At the LDA level, AlB2N3 in C2/m (at 0.5 GPa) shows a theoretical lowest direct band-gap energy E_dir of 2.930 eV.
At the LAK level, InCu2BiO4 in P2/m shows a theoretical lowest direct band-gap energy E_dir of 1.984 eV.
According to PBE0@PBE, Rb2GeS3 in C2/m (+0.5% (100) biaxial strain) has a theoretical lowest direct band-gap energy E_dir of 4.113 eV.
According to HSE06, Ta2Mn2O7 in Fd-3m (AFM stacking of FM (001) layers) has a theoretical lowest direct band-gap energy E_dir of 3.881 eV and a largest atomic spin magnetic moment of 4.633 μ_B.
At the PBE0@PBE level, GeSi2N4 in P2_1/m (strained +1.5% in shear between [010] and [100]) shows a theoretical lowest direct band-gap energy E_dir of 5.896 eV.
In the lab, YN (Fm-3m) shows a smallest direct gap of 1.45 eV (powder, optical absorption edge). According to LDA+SOC, yttrium nitride in P6_3/mmc has a theoretical lowest direct band-gap energy E_dir of 0.854 eV.
According to HSE06, PZT 50/50 in P4/mmm has a theoretical lowest direct band-gap energy E_dir of 2.866 eV.
At the HSEsol level, Al2GaYN4 in Pm (constrained to the InGaAl2N4 lattice) shows a theoretical lowest direct band-gap energy E_dir of 4.231 eV.
As measured, CdCl2 (R-3m) has a band gap of 6.4 eV (single crystal, near-normal-incidence reflectance). According to TPSS, cadmium chloride in P-4m2 has a theoretical lowest direct band-gap energy E_dir of 3.249 eV.
Experimentally, unstrained WMoSe4 (alloy, P63/mmc) has a smallest direct gap of 1.56 eV (optical absorption at room temperature). At the HSE06 level, WMoSe4 in P-6m2 (+4.5% biaxial strain in the (0001) plane) shows a theoretical lowest direct band-gap energy E_dir of 1.411 eV.
In experiments on CsCl (Pm-3m), the band gap is 8.3 eV. According to GGA-PBEsol, α-cesium chloride in Pm-3m has a theoretical lowest direct band-gap energy E_dir of 5.425 eV.
According to HSE06, PbGeO2 in P4/nmm has a theoretical lowest direct band-gap energy E_dir of 2.451 eV.